| Crystal | Space group | Case | Theory | Remark | Result | experimental value |
|---|---|---|---|---|---|---|
| TaGe2 | - | (0001) film, about 9 Å thick | PBE | - | density of states within about 0.2 eV of the Fermi level 0.806 states/eV per atom | - |
| Al₄GeO₈ | C2/m | aluminum-site cobalt (6-fold site), 1 in 8 | PBEsol | - | lattice constant a 11.66 Å; lattice constant b 2.929 Å; lattice constant c 9.158 Å; mean distance from the doped site to its 6 nearest neighbours 1.922 Å; change in volume per atom -0.454 % | - |
| Ti₂RuNiSi₂ | R3̄m | neutral ruthenium on the silicon site, 24-atom cell, from the pure elements | LDA | - | defect formation energy 1.13 eV | - |
| InGaNSb | P3m1 | - | PET-OMat-S (machine-learned potential) | - | volume 22.4 Å³/atom | - |
| chalcopyrite AgInS₂ | - | - | HSE06@PBE | - | computed band gap 1.43 eV | band gap = 1.9 eV (chalcopyrite, 298 K, low-temperature form) |
| Sc2MnSe4 | Fd-3m | neutral Se vacancy, 28-atom cell | r2SCAN | doubtful: the moment doesn't fit the electron count, so bands are partly filled on this k-mesh | net spin moment of the cell 18.44 μB; largest spin moment on one atom 4.381 μB | - |
| berndtite (SnS₂) | P3̄m1 | 2D slab, 4 layers | optB88-vdW | - | cleavage energy 0.39 J/m2 | - |
| AgAlSb4O12 | P2/m | neutral Sb vacancy (site 2 of 2), 36-atom cell, from the pure elements | PBE | doubtful | defect formation energy 7.73 eV | - |
| wurtzite LiF | P63mc | H substituting for F, 1 in 18 | PBEsol | - | lattice constant a 3.100 Å; lattice constant c 4.795 Å; mean distance from the doped site to its 4 nearest neighbours 1.879 Å; change in volume per atom 0.006 % | - |
| 2H-AgAlO₂ | - | - | PBEsol | - | mean electron mass 0.50 m_e | - |
| Al₂SbAs | P4mm | 2D slab, 1 layer | PBE+D3(BJ) | doubtful | electron affinity 4.44 eV | - |
| GeSc2Te4 | I-4m2 | (100) surface, 5.8 Å film | PBEsol | - | electron affinity 4.30 eV | - |
| FeTi₂S₂Se₂(001) surface | C2/m | 5.2 Å film | PBE | doubtful | density of states within about 0.2 eV of the Fermi level 0.660 states/eV per atom | - |
| TaNb₂Co₈Ni | Pmm2 | - | PET-OMat-S (machine-learned potential) | - | shear modulus (Hill average) 112.4 GPa; Young's modulus (Hill average) 285.6 GPa; Poisson's ratio (Hill average) 0.271 | - |
| 1T-CrTe2 | P-3m1 | sheet, 2 layers | LDA | - | work function 5.39 eV | - |
| Ba₂TiPbO₆ | Fm3̄m | lead-site indium, 1 in 4 | PBEsol | - | lattice constant a 8.251 Å; mean distance from the doped site to its 6 nearest neighbours 2.174 Å; change in volume per atom -0.202 % | - |
| Ge₂Sb₂Se₅ | Cm | - | LDA | - | volume 24.6 Å³/atom | - |
| CoNiB(110) surface | Fmmm | 3.6 Å film | PBE | - | mean distance to the nearest neighbour 1.944 Å; distance between the film's outermost nuclei 2.543 Å; shortest distance between two atoms 1.841 Å | - |
| Rh₂CuAl | Pmm2 | - | RPBE | - | density of states within about 0.4 eV of the Fermi level 0.855 states/eV per atom | - |
| In₂Ga₃As₄Sb(010) surface | Cm | 8.4 Å film | revTPSS | doubtful: it includes the strain energy of another functional's geometry | surface energy 0.47 J/m2 | - |
| CrOCl | - | Se substituting for Cl in a sheet, 12.5% Se | PBE | - | net spin moment of the cell 23 μB; largest spin moment on one atom 2.764 μB | - |
| fcc Zr(111) surface | - | 5.1 Å film | MEAM (force field) | - | surface energy 2.06 J/m2 | Zr (α (hcp), P63/mmc): mean surface energy = 1.9 J/m² |
| alpha-CsCl | Pm-3m | neutral F interstitial, 32-atom cell | r2SCAN | - | net spin moment of the cell 1 μB; largest spin moment on one atom 0.408 μB | - |
| LiCl | Immm | chlorine-site selenium, under +1.6% of biaxial strain in the (110) plane, 1 in 16 | PBE+D3(BJ) | - | net spin moment of the cell 1 μB; largest spin moment on one atom 0.329 μB | - |
| sulvanite-type Cu₃TaS₄ | P4̄3m | - | HSEsol | - | computed band gap 2.96 eV | band gap = 2.83 eV (powder, optical spectroscopy) |
| TaNbN₂(100) surface | Imm2 | 4.4 Å film | rev-vdW-DF2 | - | work function 4.24 eV | - |
| Ga₂AlP₂As(112̄0) surface | P3m1 | 4.0 Å film | SevenNet-0 (machine-learned potential) | - | surface energy 0.55 J/m2 | - |
| W₃MoSi₈ | P2/m | neutral tungsten vacancy defect (site 2 of 2), 24-atom cell | AM05 | - | density of states within about 0.4 eV of the Fermi level 0.121 states/eV per atom | - |
| B6PN5 | P31m | neutral B vacancy (next to 3 N), 36-atom cell, from the pure elements | r2SCAN+rVV10 | - | defect formation energy 3.94 eV | - |
| AlGa₃AsP₃ | R3m | neutral gallium vacancy defect, 32-atom cell, from the pure elements | PBEsol | - | defect formation energy 4.18 eV | - |
| Bi₂Sb₂S₃Te₂Se | Cm | 2D slab, 1 layer | SCAN | doubtful | electron affinity 4.36 eV | - |
| In₆TeSe₃S₂ | - | sulfur-site iodine in a sheet, 1 in 6 | PBEsol | - | lattice constant a 7.001 Å; height between the outermost atoms 5.639 Å; mean distance from the doped site to its 3 nearest neighbours 2.991 Å; change in area per atom 2.434 % | - |